formula, space group, case, expt., method, result
orthorhombic ZrVP, Pnma, -, "a = 6.602, b = 3.538, c = 7.908 Å (diffraction, on the paper's own axes)", DFT-PBEsol, lattice constant a 6.567 Å; lattice constant b 3.478 Å; lattice constant c 7.825 Å; density 6.435 g/cm³; mean distance to the nearest neighbour 2.493 Å; shortest distance between two atoms 2.418 Å
monoclinic TiWAl6, C2/m, -, -, DFT (r2SCAN), lattice constant a 9.206 Å; lattice constant b 3.778 Å; lattice constant c 7.628 Å
tetragonal HfSnSi2O8, I-4m2, "indium substitutional on silicon (In_{Si}) (site 1 of 2), sublattice concentration 1/6", -, DFT-PBEsol, lattice constant a 6.556 Å; lattice constant c 6.238 Å; mean distance from the doped site to its 4 nearest neighbours 1.958 Å; change in volume per atom 3.904 %
monoclinic PtPdCo2Si4, Pm, -, -, DFT-PBE, lattice constant a 5.303 Å; lattice constant b 3.417 Å; lattice constant c 5.939 Å; density 8.206 g/cm³; mean distance to the nearest neighbour 2.326 Å; β of the conventional cell 90.78 °